GGA-PBEsol run on cadmium (Cd) [I4/mmm], (001) surface plane, 4.3 Å thick layer finished: electron work function = 3.91 eV; vs experiment: Cd (phase not stated): work function 4.08 eV (average of widely scattered measurements)
r²SCAN run on copper (Cu) [Fm-3m], (311) surface plane, 4.3 Å thick layer finished: electron work function = 4.36 eV; vs experiment: work function 4.42 eV ((311) face)
GGA-PBEsol run on MnFeNi2 [P4/mmm], (110) surface, 3.7 Å film finished: electron work function = 4.26 eV
revPBE+D3(BJ) run on 2H-gold, (0001) surface plane, 21.9 Å thick layer finished: electron work function = 5.02 eV; vs experiment: Au (phase not stated): work function 5.1 eV (typical value, very clean surface)